Task: estimate the r2SCAN result for PdV₄₇N₂₄ in Cm.
Answer: magnetization M 0.00 μB/atom

Q: What does r2SCAN give for Rh7In in Fm-3m?
A: The shear modulus G is 126 GPa and the elastic modulus (E) is 324 GPa.

Task: estimate the r2SCAN result for a neutral Ti vacancy in Na4Ti5O12 in Cm (Ti-rich).
Answer: defect formation enthalpy ΔHf 11.69 eV

Q: What does the study of adsorption in HSE06+D4 (starting from r²SCAN's structures) give for the (01-12) surface of CoNiSi4 in R-3m?
A: The ΔE_ads of H (HSE06-D4) is -0.52 eV, the E_ads of CH₃ (HSE06+D4) is -0.06 eV and the E_ads(H) − E_ads(CH₃) (HSE06+D4) is -0.45 eV.

Q: What does r2SCAN give for interstitial Si (Siᵢ) in Ni₇B₃ in P6₃mc?
A: The Si-induced change in net cell magnetic moment (one atom added) is 0.00 Bohr magnetons.

Task: estimate the r2SCAN result for MgV₂O₄ in I4₁/amd.
Answer: shear modulus G 67 GPa and elastic modulus (E) 178 GPa

Task: estimate the r2SCAN result for Ba2CuZr3F20 in P1.
Answer: formation energy from the elements -3.56 eV per atom

Task: estimate the G₀W₀@r²SCAN (with r²SCAN's spin-orbit coupling added) result for MgTeO₄ in P2₁/c.
Answer: theoretical minimum direct band gap (G0W0+SOC) 4.11 eV and theoretical Eg,dir − Eg (G0W0+SOC) 0.00 eV

Q: What does r2SCAN give for a Tb₂MgGe₂(100) slab in P4/mbm?
A: The WF is 3.86 eV.

Q: What does HSE06 give for K₂Cu₂ThS₄ in C2/m?
A: The theoretical smallest direct gap is 1.95 eV.
As measured, it has an optical gap of 2.17 eV (at an unstated temperature, by optical spectroscopy).

Q: What does HSEsol give for Al₃₂Sb₁₆AsP₁₅ in I4̄?
A: The magnetization M is 0.00 μB/atom.

Task: estimate the r²SCAN, harmonic result for NaMo₃S₃ in P6₃/m.
Answer: largest vibrational wavenumber at the Brillouin-zone centre (r2SCAN, LO shift omitted) 358 cm-1 and maximum phonon frequency (r2SCAN) 364 cm-1

Task: estimate the r2SCAN result for ThCu₅Al₇ in Imm2.
Answer: formation energy from the elements -0.34 eV per atom

Task: estimate the r2SCAN result for L12 Zr₃Al.
Answer: crystallographic density Dx 5.95 g/cm3, energy above the convex hull of competing phases -11 meV/atom, atomization energy per atom 5.47 eV per atom and D(EF) 0.68 per eV per atom
In experiments on it, the density is 5.971 g/cm³ (X-ray density).

Task: estimate the r2SCAN result for La₂IrGa in P2₁/m.
Answer: compression modulus 60 GPa

Q: What does r²SCAN+rVV10 give for LiGeSbSe₃ in P1?
A: The magnetization M is 0.00 μB/atom.

Task: estimate the r2SCAN result for a Hf₄N₃(101̄1) slab in R3m (remark: on the first side of (10−11), next to Hf).
Answer: DFT-r2SCAN reaction barrier for N₂ dissociation from the adsorbed molecular precursor 0.51 eV and dissociative chemisorption energy of N₂ with fragments on neighbouring sites at the r²SCAN level -6.76 eV

Q: What does r²SCAN+rVV10 give for Sn₅SbTe₄ in R3̄m?
A: The weighted surface energy γ̄ (Wulff shape) is 0.41 J m⁻², the proportion of the equilibrium particle surface occupied by the dominant facet type is 22 %, the flatness of the Wulff polyhedron is 1.01, the elongation of the Wulff polyhedron is 1, the sphericity of the Wulff shape is 0.96 and the formation energy at a particle size of 5 nm is -0.117 eV per atom.

Q: What does r2SCAN give for the (112) surface of NaLa(CO3)2 in Pmc21?
A: The surface energy γ is 0.66 J m⁻².

Q: What does r²SCAN+DMFT at 1200 K with a fixed double counting give for NbMnB₃ in Cmcm (double counting: fixed, kelvin: 1200)?
A: The spectral weight on magnetic ions normalised to the total at the poorer edge of the DMFT energy gap, assigned 0 if there is no gap or a broad band sets it is 0.00 %.

Task: estimate the HSE06 result for NaSnF₅ in C2/c.
Answer: theoretical band-gap energy 6.94 eV

Q: What does r2SCAN give for NbNi₂Ir in Cmcm?
A: The crystallographic density Dx is 12.81 g/cm3, the energy above the convex hull of competing phases is -19 meV/atom, the atomization energy per atom is 6.13 eV per atom and the D(EF) is 0.37 per eV per atom.

Q: What does r2SCAN give for ScCoB4 in Pbam?
A: The elongation of the Wulff polyhedron is 1.02, the flatness of the Wulff polyhedron is 1.14, the proportion of the equilibrium particle surface occupied by the dominant facet type is 43 %, the weighted surface energy γ̄ (Wulff shape) is 2.384 J m⁻², the formation energy at a particle size of 5 nm is -0.481 eV per atom and the sphericity of the Wulff shape is 0.90.

Task: estimate the r2SCAN result for KLaSiSe₄ in P2₁.
Answer: crystallographic density Dx 4.15 g/cm3, energy above the convex hull of competing phases -45 meV/atom and atomization energy per atom 4.30 eV per atom